First-principles data

Task: estimate the HSE06@PBE result for Mg5ZnO6 (magnesium zinc oxide) (P31m, #157).
Answer: theoretical band gap 4.56 eV

Task: estimate the PBE+D3(BJ) result for a selenium-on-sulfur substitution (Se_S) (site 1 of 3) in NbWS3Te (P3m1, #156) (sublattice concentration 1/12) (remark: doubtful).
Answer: electronic density of states near the Fermi level (within about 0.4 eV) 0.503 states/eV per atom

Q: What does vdW-DF-cx give for a sheet of Mo3SeS5 (Cm) (2 layers) (remark: doubtful)?
A: The electron affinity is 4.07 eV.

Task: estimate the LDA result for a magnesium-on-sodium substitution (Mg_Na) (site 3 of 4) in Na4FeO4 (sodium ferrate(IV)) (P-1, #2) (with 6.25% magnesium).
Answer: total magnetization of the cell 17 Bohr magnetons and largest single-site spin moment (m_max) 3.894 Bohr magnetons

Task: estimate the HSE06@PBE result for the (0001) surface of A-type Y2O3 (P-3m1) (5.8 Å film).
Answer: ionisation energy 7.59 eV

Q: What does PET-OMat-S (machine-learned potential) give for a 2D sheet of FeNiS2 (iron nickel sulfide) (remark: doubtful: the cell and its end members may not have kept one structure)?
A: The enthalpy of mixing from the two-dimensional end members FeS and NiS of the same structure type is -9.277 meV atom⁻¹.

In experiments on Li2Sn5 (P4/mbm), the volume is 23.56 Å³/atom (diffraction).
Q: What does vdW-DF-cx give for the Li-Sn compound Li2Sn5 (P4/mbm, #127)?
A: The volume is 23.8 Å^3/atom.

Task: estimate the PBE result for PtPdSi2 (platinum palladium silicide) (Cc, #9).
Answer: electronic density of states near the Fermi level (within about 0.4 eV) 0.262 states/eV per atom

Q: What does rev-vdW-DF2 give for ScGe2SbSe5 (P3m1, #156)?
A: The lattice parameter a is 3.961 Å, the unit-cell parameter c is 15.98 Å, the mass per unit volume is 5.406 g cm⁻³, the average nearest-neighbour interatomic distance is 2.744 Å and the average layer spacing d_avg is 15.98 Å.

Q: What does MACE-MPA-0 (machine-learned potential) give for InAlO3 (indium aluminum oxide) (Cm, #8)?
A: The Debye characteristic temperature from elastic data is 395.1 K.

Task: estimate the rSCAN result for ordered Sn0.75Ge0.25O2 (Immm, #71) (remark: doubtful: it includes the strain energy of another functional's geometry).
Answer: ΔH_mix relative to SnO2 (P42/mnm) and GeO2 (P42/mnm) 32.52 meV atom⁻¹

Experimentally, unstrained PtSe2 (CdI2 type, P-3m1) has a = 3.732, c = 5.072 Å.
Q: What does PBE+D3(BJ) give for 1T-PtSe2 (P-3m1) (under -2% of biaxial strain in the (0001) plane)?
A: The lattice parameter a is 3.696 Å and the unit-cell parameter c is 4.972 Å.

Task: estimate the PBEsol result for the (0 1 0) surface of ordered TiNiGe0.5Si0.5 (P2_1/m, #11) (3.7 Å thick film).
Answer: electronic density of states near the Fermi level (within about 0.2 eV) 0.893 states/eV per atom

Q: What does r2SCAN+D3(BJ) give for the (11-20) surface of Al3PAs2 (P3m1, #156) (4.0 Å thick film)?
A: The electron affinity is 3.68 eV.

Q: What does PET-OMat-S (machine-learned potential) give for Au substituting for Rh in Zr2Rh (I4/mcm) (1 in 8)?
A: The ΔE_sub is 0.43 eV.

Q: What does HSE03 give for the (1 1 0) surface of Si2CGe (I-42d, #122) (8.8 Å thick film)?
A: The theoretical smallest valence-to-conduction band gap at the same k-point is 0.563 eV.

Q: What does r2SCAN give for the (1 0 0) surface of Ni-Cu compound NiCu2 (Immm, #71) (3.7 Å thick film) (remark: doubtful: it includes the strain energy of another functional's geometry)?
A: The γ_surf is 2.08 J m⁻².

Task: estimate the r2SCAN result for Mg3AlSi8 (magnesium aluminum silicide) (R-3m, #166).
Answer: ΔHf 0.11 eV/atom

Q: What does r2SCAN give for the (11-20) surface of ordered In0.5Ga0.5N (R3m, #160) (5.1 Å thick film) (remark: doubtful: it includes the strain energy of another functional's geometry)?
A: The γ_surf is 1.59 J m⁻².

Q: What does MACE-MPA-0 (machine-learned potential) give for NbWGe2Si2 (Amm2)?
A: The incompressibility is 185 GPa.

Q: What does TPSS give for Y3Sc2InN6 (Cm)?
A: The conduction-band effective mass is 0.24 m_0.

Task: estimate the PBEsol result for the (0 0 1) surface of MgGeO2 (Pnma, #62) (10.1 Å thick film).
Answer: γ_surf 0.53 J m⁻²

In the lab, VO2 (P42/mnm) shows a volume of 9.77 Å³/atom (diffraction).
Task: estimate the SevenNet-0 (machine-learned potential) result for rutile vanadium dioxide (P4_2/mnm, #136) (remark: doubtful: it relaxed to a cell whose proportions differ from the given one's by over 8%).
Answer: volume 10.3 Å^3/atom

Task: estimate the PBE result for the (1 0 0) surface of Co-Cu-Al compound CoCuAl (I4mm, #107) (7.2 Å thick film).
Answer: theoretical band gap 0.00 eV

Q: What does HSE03 give for the (0 1 0) surface of ordered GeS0.5Te0.5 (Cm, #8) (6.0 Å thick film)?
A: The electron affinity is 4.16 eV.

Measurements on Si0.5Ge0.5 (alloy, amorphous) find an optical gap of 1.45 eV (film, hydrogenated a-Si,Ge:H, about 50 at.% Ge, glow discharge, Tauc plot).
Task: estimate the HSE06 result for the (11-20) surface of ordered Si0.5Ge0.5 (P3m1, #156) (film thickness: 3.9 Å, termination: H).
Answer: theoretical band gap 2.88 eV

Q: What does LDA give for the (1 1 0) surface of CsCl-type IrAl (10.5 Å thick film)?
A: The work function is 5.28 eV.

Task: estimate the PBEsol result for P substituting for C in TaNbCN (P3m1) (11.1% P).
Answer: lattice parameter a 3.032 Å, unit-cell parameter c 5.500 Å, mean distance between the dopant and its 6 nearest neighbours 2.344 Å and volumetric strain based on volume per atom 2.487 %

Task: estimate the LDA result for the (1 1 0) surface of beta-YDS (C2/m, #12) (16.1 Å thick film).
Answer: ionisation energy 6.67 eV

Task: estimate the PET-MAD-S 1.6 (machine-learned potential) result for Bi substituting for Cu in CuCo2S4 (I41/amd) (1 in 4).
Answer: ΔE_sub 1.68 eV

Q: What does PBE0@PBE give for a carbon-on-nitrogen substitution (C_N) in InYAl2N4 (indium yttrium aluminum nitride) (P-42m, #111) (with 12.5% carbon)?
A: The theoretical width of the largest electronic gap close to EF is 2.588 eV, the theoretical HOMO-LUMO gap is 2.588 eV, the total magnetization of the cell is 1 Bohr magnetons and the largest single-site spin moment (m_max) is 0.229 Bohr magnetons.

Task: estimate the PBEsol result for ordered Hg0.2Zn0.8Se0.2S0.4Te0.4 (R3m, #160).
Answer: theoretical band gap 0.00 eV